DFT results

With rVV10, we obtain for wolframite-type magnesium tungstate a calculated direct band gap of 3.506 eV. In the lab, MgWO4 (P2/c) shows a band gap of 4.95 eV (77 K, excitation threshold of thermally stimulated luminescence).